Os(0001) [P6₃/mmc]/Re(0001) [P6₃/mmc]
functional: r²SCAN+rVV10
W_sep: 7.03 J/m2
minimum interfacial distance: 2.70 Å
interfacial contact potential: 0.340 eV

Na₂Se(110) [Fm3̄m]/Ca₃AsN(100) [Pnma]
functional: r²SCAN+rVV10
W_sep: 0.788 J/m2
minimum interfacial distance: 2.45 Å
interface dipole potential: -0.226 eV

Pt₃Ge(112) [I4/mcm]/Cu(110) [Fm3̄m]
functional: r²SCAN+rVV10
W_sep: 3.41 J/m2
minimum interfacial distance: 2.43 Å
interfacial contact potential: 0.600 eV

La₂O₂Se(011̄1) [P3̄m1]/Xe(100) [Fm3̄m] heterointerface
functional: r²SCAN+rVV10 with HSE06 band edges
VBO (La₂O₂Se relative to Xe): 3.09 eV
CBO (La₂O₂Se relative to Xe): -0.615 eV

Pbcn AlTaO4(010) on P42/mnm GeO2(100), fit 2
functional: r²SCAN+rVV10
W_sep: 0.667 J/m2
minimum interfacial distance: 1.79 Å
interface dipole potential: -0.403 eV

Hf₃Si₂(100) [P4/mbm]/Cu₂CdSiTe₄(110) [I4̄2m]
functional: r²SCAN+rVV10
remark: this method failed a lab check: work of separation
W_sep: 2.41 J/m2

MgF₂(100) [P4₂/mnm]/GaAs(100) [F4̄3m]
functional: r²SCAN+rVV10
W_sep: 0.206 J/m2
minimum interfacial distance: 2.33 Å
interface dipole potential: -0.00658 eV

distorted antiperovskite Ca₃AsN
functional: DFT-r2SCAN
mean atomic volume: 21.3 A^3/atom
experiment: volume 21.59 Å³/atom (diffraction)